DFT results

According to the learned potential PET-MAD, at its own relaxed structure and not DFT's, monoclinic Sc₆Ge (P2₁, no. 4) has a volume in a learned potential, at its own relaxed structure of 23.14 Å³ per atom, a formation energy in a learned potential, at its own relaxed structures of -0.288 eV per atom and an energy above rivals in a learned potential, at its own relaxed structures of 70 meV per atom.

According to the learned potential PET-OMATPES, at its own relaxed structure and not DFT's, CeNb2Sb4 (C2/m) has a volume in a learned potential, at its own relaxed structure of 26.16 Å³ per atom, a formation energy in a learned potential, at its own relaxed structures of -0.462 eV per atom and an energy above rivals in a learned potential, at its own relaxed structures of 183 meV per atom.

At the the learned potential PET-MAD, at its own relaxed structure and not DFT's level, orthorhombic zirconia (Pnma, no. 62) shows a volume in a learned potential, at its own relaxed structure of 11.84 Å³ per atom, a formation energy in a learned potential, at its own relaxed structures of -3.735 eV per atom and an energy above rivals in a learned potential, at its own relaxed structures of 21 meV per atom. As measured, ZrO2 (P21/c) has a volume of 11.72 Å³/atom (diffraction). As measured, ZrO2 (monoclinic, P21/c) has a formation enthalpy of -3.74 eV/atom (298 K).

At the the learned potential PET-MAD, at its own relaxed structure and not DFT's level, triclinic InNb₃O₆ (P-1, no. 2) shows a volume in a learned potential, at its own relaxed structure of 12.96 Å³ per atom, a formation energy in a learned potential, at its own relaxed structures of -2.379 eV per atom and an energy above rivals in a learned potential, at its own relaxed structures of 129 meV per atom.